First-principles data

[DFT-PBEsol] Cr3Al4 (I4/mmm), -2.4% biaxial strain in the (001) plane: E_strain = 11.71 meV/atom, direction-averaged in-plane stress σ_ip (positive for tension) = -5.862 GPa
[vdW-DF2] BaIn2O4 (No. 166): electron effective mass m* = 0.33 m_0
[DFT-PBEsol] Cr4MgGa (No. 129), lattice fixed to that of Cr4AlGa (remark: doubtful): electronic density of states near the Fermi level (within about 0.4 eV) = 0.667 states/eV per atom, spin polarisation of the electronic states near the Fermi level = 6.01 %, highest spin moment of any atom = 0.889 Bohr magnetons
[DFT (LDA)] Hf4InC2As (No. 187): V/N = 16.0 Å³/atom
[DFT-PBEsol] Co4Ga (I4/m): length of lattice vector a = 5.546 Å, c-axis length = 3.518 Å, calculated density = 9.375 g/cm^3, ⟨d_NN⟩ = 2.433 Å, shortest center-to-vertex distance in the Ga coordination polyhedron = 2.493 Å, distance from gallium to the furthest atom in its first coordination sphere = 2.494 Å
[DFT (LDA)] MoPt5 (No. 123), lattice fixed to that of CrPt5: electronic density of states near the Fermi level (within about 0.2 eV) = 1.135 states/eV per atom
[SevenNet-0 (machine-learned potential)] V2MnIr9 (No. 123) (remark: not the ground state): V/N = 14.0 Å³/atom
[DFT-HSE06] SnAu2SbBi2 (No. 8), at 4 GPa (remark: doubtful: it relaxed to a cell whose proportions differ from the given one's by over 8%): V/N = 26.1 Å³/atom
[MACE-MPA-0 (machine-learned potential)] LaLuAl2O6 (No. 44) (remark: without LO-TO splitting): highest optical phonon frequency at Γ = 730 1/cm
[PBEsol+D3(BJ)] LaAlSiO (No. 186): calculated lowest direct band-gap energy E_dir = 0.888 eV
[SevenNet-l3i5 (machine-learned potential)] Ru6Ag6CuNi3 (No. 42): bulk modulus = 162 GPa
[DFT-PBEsol] Zr5S4 (No. 87), (001) in-plane biaxial strain of +1.5%, no out-of-plane cell relaxation: calculated bandgap energy = 0.00 eV
[OFR2] NiAs-type AlAs, uniaxial [0001] strain of +2% (remark: doubtful): E_strain = 1.833 meV/atom
[r2SCAN+D3(BJ)] C18H10F2N2O4 (No. 2), at 3 GPa (remark: without LO-TO splitting): highest optical phonon frequency at Γ = 3300 1/cm
[DFT-HSE06] BaAgAl2 (No. 166): electronic density of states near the Fermi level (within about 0.2 eV) = 0.640 states/eV per atom, average Fermi velocity = 4.709 10⁵ m/s, Voigt–Reuss–Hill shear modulus = 24.90 GPa, E_VRH = 62.47 GPa, elastic tensor component C11 = 101.4 GPa, elastic tensor component C12 = 29.96 GPa
[r2SCAN+D3(BJ)-ATM] Sc2V3Rh (R-3m): ΔH_f = -0.19 eV per atom
[DFT-r2SCAN] Sr6Pt2Au (No. 162): ΔH_f = -0.67 eV per atom
[DFT (LDA)] CaCo3CuB (No. 191), +1.5% (0001) biaxial strain: net magnetization = 0.39 μB/atom
[MACE-MPA-0 (machine-learned potential)] Ga3Al3N4P2 (No. 156): V/N = 13.6 Å³/atom
[HSE06+D3] β-KrF2 (No. 136), at 2 GPa: length of lattice vector a = 4.465 Å, c-axis length = 5.584 Å, calculated density = 3.634 g/cm^3, ⟨d_NN⟩ = 1.871 Å, shortest center-to-vertex distance in the Kr coordination polyhedron = 1.871 Å, distance from krypton to the furthest atom in its first coordination sphere = 1.871 Å [lab value: KrF2 (P42/mnm) at ambient pressure: a = 4.585, c = 5.827 Å (193 K); KrF2 (tetragonal) at ambient pressure: density = 3.24 g/cm³ (298 K)]
[PBEsol+DMFT] CrAl5 (No. 189): largest long-lived d-shell local moment in the paramagnetic state = 1.442 Bohr magnetons, largest instantaneous d-shell moment m_inst = 2.394 Bohr magnetons, quasiparticle mass enhancement factor m*/m_b = 1.964
[HSE06+D3] CH4N2O (Pnma): V/N = 8.2 Å³/atom
[SevenNet-l3i5 (machine-learned potential)] MnPt2Co (No. 139) (remark: not the ground state; without LO-TO splitting): highest optical phonon frequency at Γ = 218 1/cm
[DFT-HSE06] KAg3ZrSe2S2 (No. 35): electron effective mass m* = 0.33 m_0
[DFT-HSE06] ZnSnBi2 (Pmmn), +2% uniaxial strain along [001], other dimensions held: calculated bandgap energy = 0.00 eV
[r2SCAN+D4] Sb4N6Se (No. 58), at 2 GPa: V/N = 15.1 Å³/atom
[DFT-r2SCAN] LaScO3 (No. 74), lattice fixed to that of LaYO3: Voigt–Reuss–Hill shear modulus = 34.78 GPa, E_VRH = 91.21 GPa, ν (Hill average) = 0.311, polycrystalline longitudinal elastic wave velocity v_l = 5.049 km s⁻¹, speed of sound (shear waves, polycrystal) = 2.643 km s⁻¹
[HISS+SOC] TaAl8 (No. 139): V/N = 16.1 Å³/atom
[DFT-PBEsol] Os2CoGe (No. 216): V/N = 13.4 Å³/atom
[EAM (force field)] PtCu (No. 5), -1.2% (100) biaxial strain: V/N = 12.6 Å³/atom
[HSE12] Ca2HfFeO6 (Fm-3m), on the lattice of Ba2HfFeO6: calculated bandgap energy = 0.00 eV
[DFT-PBEsol] MgLa2HfO6 (R-3), on the lattice of MgLa2GeO6: calculated lowest direct band-gap energy E_dir = 4.680 eV